Within PBEsol, an Ag dopant on a Mg site in ordered CsMgBr1.5I1.5 (P-6m2, #187) (1 in 6) is found to have a lattice parameter a of 7.887 Å, a c lattice constant of 6.754 Å, a doped-site bond distance d_avg, averaged over the 6 nearest neighbours of 2.838 Å and a per-atom volume change ΔV/V0 of -0.889 %.
NiFe (R-3m) was studied in PBEsol, where its lattice parameter a equals 2.476 Å and its c lattice constant equals 12.20 Å.
Within r2SCAN, a Pb dopant on a Ga site in Ga2S2Te (I4_1md, #109) (1 in 12) is found to have a lattice parameter a of 7.206 Å, a c lattice constant of 10.38 Å, a doped-site bond distance d_avg, averaged over the 4 nearest neighbours of 2.799 Å and a per-atom volume change ΔV/V0 of 3.340 %.
Within LDA, rutile VO2 (P42/mnm) is found to have a lattice parameter a of 4.534 Å and a c lattice constant of 2.722 Å. In the lab, it shows a = 4.54 Å (rutile, X-ray diffraction).
CrGe2Se3 (Immm) was studied in r2SCAN, where its lattice parameter a equals 3.902 Å, its b-axis lattice constant equals 5.530 Å, its c lattice constant equals 11.70 Å, its mass density equals 5.713 g/cm3, its mean nearest-neighbour (NN) spacing equals 2.713 Å and its average distance between Se and its 6 nearest neighbours equals 2.762 Å.
PtF4 (Fdd2) was studied in PBE, where its lattice parameter a equals 9.483 Å, its b-axis lattice constant equals 9.593 Å, its c lattice constant equals 6.042 Å, its mass density equals 6.551 g/cm3, its mean nearest-neighbour (NN) spacing equals 1.928 Å and its shortest interatomic distance equals 1.884 Å. When it is measured, a = 9.284, b = 9.59, c = 5.712 Å (293 K, diffraction, on the paper's own axes) and the density is 7.08 g/cm³.
Within PBEsol, a (11-20) film of ZrB2 (about 8 Å thick) is found to have a lattice parameter a of 3.505 Å, a b-axis lattice constant of 5.466 Å, a mean nearest-neighbour (NN) spacing of 2.002 Å and a thickness between the outermost atoms of 6.441 Å.
B2 RuAl was studied in PBEsol, where its lattice parameter a equals 2.976 Å, its mass density equals 8.066 g/cm3, its mean nearest-neighbour (NN) spacing equals 2.577 Å and its average distance between Ru and its 8 nearest neighbours equals 2.577 Å. Measurements on it find a = 2.992 Å (quoted from Fleischer et al.) and a density of 7.95 g/cm³ (B2).
Within PBE, SnSi4C3Ge2 (Cm, #8) is found to have a lattice parameter a of 13.00 Å, a b-axis lattice constant of 3.197 Å and a c lattice constant of 9.284 Å.
SrAuSi3 (I4mm, #107) was studied in PBE, where its lattice parameter a equals 4.450 Å, its c lattice constant equals 9.963 Å, its mass density equals 6.208 g/cm3, its mean nearest-neighbour (NN) spacing equals 2.685 Å and its shortest interatomic distance equals 2.533 Å. In the lab, it shows a = 4.409, c = 9.947 Å.
Within PBEsol, Mo3TlTe3 (P6_3/m, #176) is found to have a lattice parameter a of 9.422 Å, a c lattice constant of 4.562 Å, a mass density of 8.286 g/cm3, a mean nearest-neighbour (NN) spacing of 2.835 Å and a shortest interatomic distance of 2.637 Å. Measurements on it find a = 9.428, c = 4.583 Å (diffraction).
ordered LaI1.5Br1.5 (P3, #143) was studied in PBEsol, where its lattice parameter a equals 8.283 Å and its c lattice constant equals 4.538 Å.
An Al dopant on a Sn site (next to 4 Ge) in SnGeSi (P3m1, #156) (1 in 8) was studied in r2SCAN, where its lattice parameter a equals 4.119 Å, its c lattice constant equals 10.28 Å, its doped-site bond distance d_avg, averaged over the 4 nearest neighbours equals 2.458 Å and its per-atom volume change ΔV/V0 equals -1.948 %.
Within PBEsol, a substitutional Ag impurity in hcp Os (under +1.5% of biaxial strain in the (0001) plane, 6.25% Ag) is found to have a lattice parameter a of 2.771 Å, a c lattice constant of 4.301 Å, a doped-site bond distance d_avg, averaged over the 12 nearest neighbours of 2.763 Å and a per-atom volume change ΔV/V0 of 0.564 %.
A Zn dopant on a Ga site (3-fold site) in Ga2CS (P3m1, #156) (under +2% of biaxial strain in the (0001) plane (on the ordered crystal's own axes), 1 in 18) was studied in PBE, where its lattice parameter a equals 3.607 Å, its c lattice constant equals 6.197 Å, its doped-site bond distance d_avg, averaged over the 3 nearest neighbours equals 2.140 Å and its per-atom volume change ΔV/V0 equals 0.159 %.
D019 Fe3Sn (P63/mmc) was studied in PBE, where its lattice parameter a equals 5.497 Å and its c lattice constant equals 4.313 Å. In experiments on it, a = 5.462, c = 4.349 Å (powder XRD).
ordered Hf0.25Zr0.25Ti0.5O2 (Pm, #6) was studied in PBEsol, where its lattice parameter a equals 5.624 Å, its b-axis lattice constant equals 3.352 Å and its c lattice constant equals 7.205 Å.
In2Ga4As5Sb (P3m1, #156) was studied in r2SCAN, where its lattice parameter a equals 4.162 Å and its c lattice constant equals 20.55 Å.
SrCu2O2 (Fddd) was studied in PBE, where its lattice parameter a equals 7.854 Å, its b-axis lattice constant equals 7.855 Å and its c lattice constant equals 9.862 Å.
Within PBE, Cl substituting for O in CuO (P42/mmc) (under +1% of biaxial strain in the (001) plane, 12.5% Cl) is found to have a lattice parameter a of 2.988 Å, a c lattice constant of 5.414 Å, a doped-site bond distance d_avg, averaged over the 4 nearest neighbours of 2.163 Å and a per-atom volume change ΔV/V0 of 5.333 %.
A S dopant on an As site (next to 4 In) in In3Ga3P4As2 (P3m1, #156) (1 in 6) was studied in PBE, where its lattice parameter a equals 4.092 Å, its c lattice constant equals 20.35 Å, its doped-site bond distance d_avg, averaged over the 4 nearest neighbours equals 2.630 Å and its per-atom volume change ΔV/V0 equals 0.001 %.
Within PBE, a substitutional Al impurity in Si (1 in 32) is found to have a lattice parameter a of 5.483 Å, a doped-site bond distance d_avg, averaged over the 4 nearest neighbours of 2.438 Å and a per-atom volume change ΔV/V0 of 0.799 %.
Within PBEsol, a N dopant on an O site (3-fold site) in MgV2O6 (C2/m, #12) (8.33% N) is found to have a lattice parameter a of 10.05 Å, a b-axis lattice constant of 3.460 Å, a c lattice constant of 7.055 Å, an average distance from the dopant atom to the nearest neighboring atom of 1.734 Å and a per-atom volume change ΔV/V0 of 2.982 %.
Within PBE, AuAg3Cu8Sn4 (Cm) is found to have a lattice parameter a of 11.60 Å, a b-axis lattice constant of 8.903 Å and a c lattice constant of 5.818 Å.